Calculations on the point defect N_C in rhombohedral In2CTe in R3m (on 1 of 7 sublattice sites) with WC (remark: doubtful: it includes the strain energy of another functional's geometry) yield a substitution energy of -1.4 eV.
With DFT (PBE), we obtain for the point defect Al_Ga^× (site 2 of 4) in trigonal gallium aluminum arsenide (Ga2AlAs3) in P3m1 (supercell of 36 atoms) a mean outward shift of the defect site's first shell of neighbours of -0.012 Å and a largest shift of a host atom of 0.015 Å.
Calculations on rhombohedral intermetallic FePt2Ni4 (11-20) in R-3m (6.6 Å thick film) with DFT (PBE) yield a work function of 4.7 eV.
Calculations on the (001) surface of TaNb2Al9 in Immm (17.2 Å film) with DFT (PBEsol) yield a density of states within about 0.2 eV of the Fermi level of 0.345 states/eV per atom.
With MACE-MPA-0 (machine-learned potential), we obtain for the point defect O_i^× in trigonal intermetallic YbMg2Bi2 in P-3m1 (-1.2% biaxial (0001) strain, 30-atom supercell, elemental reference states) a formation energy of -2.9 eV.
Calculations on the (100) face of tetragonal cadmium oxide (CdO) in P42/mnm (9.2 Å thick film) with PBE+D3 yield a calculated smallest direct gap of 0.469 eV. Experimentally, bulk CdO (Fm-3m) has a smallest direct gap of 2.28 eV.
With RPBE, we obtain for the (100) surface of ZrO2 in Pca21 (8.0 Å film) (remark: doubtful: the cells may differ in a second way, such as a distortion that only some of them made, so their differences needn't come from the stated change) an electron affinity of 3.1 eV. Experiment gives ZrO2 (phase not stated) an electron affinity of 2.5 eV.
Calculations on orthorhombic vanadium tungsten nitride (VWN2) in Imm2 with BLYP yield a density of states within about 0.2 eV of the Fermi level of 0.526 states/eV per atom and a mean Fermi velocity of 3.817 10⁵ m/s.
Calculations on Ba2CoO4 in Pnma with r2SCAN meta-GGA (remark: not the ground state) yield a lattice constant a of 7.632 Å, a lattice constant b of 5.874 Å and a lattice constant c of 10.48 Å. Experiment gives it a = 7.65, b = 5.85, c = 10.337 Å (diffraction, on the paper's own axes).
With DFT (PBEsol), we obtain for rhombohedral Si9C (11-20) in R3m (7.4 Å thick film) a work function of 5.0 eV.
Calculations on rhombohedral InGaSbBi in R3m with DFT (PBEsol) yield a lattice constant a of 4.527 Å, a lattice constant c of 22.43 Å, a density of 6.449 g/cm³, a mean distance to the nearest neighbour of 2.755 Å and a shortest distance between two atoms of 2.729 Å.
With r2SCAN meta-GGA, we obtain for orthorhombic ordered HfSi0.5Ge0.5O4 in Immm a calculated band gap of 2.1 eV.
Calculations on Cl substituting for N (next to 4 Hf, 1 Nb and 1 Zr) in Hf2ZrNbN4 in Cmmm (1 in 16) with r2SCAN meta-GGA yield a density of states within about 0.4 eV of the Fermi level of 0.311 states/eV per atom.
With r2SCAN meta-GGA, we obtain for rhombohedral intermetallic CuAl (11-20) in R-3m (8.2 Å thick film) a work function of 4.6 eV.
With DFT (PBEsol), we obtain for the point defect Sb_Si (site 2 of 2) in orthorhombic ordered Ge0.25Si0.75O2 in Cmmm (doped with 16.7% antimony) a lattice constant a of 6.132 Å, a lattice constant b of 6.245 Å, a lattice constant c of 5.628 Å, a mean distance from the doped site to its 6 nearest neighbours of 2.040 Å and a change in volume per atom of 8.970 %.
Calculations on monoclinic CuZnCd2Mg2O6 in Cm with MACE-MPA-0 (machine-learned potential) yield a volume of 14 Å³/atom.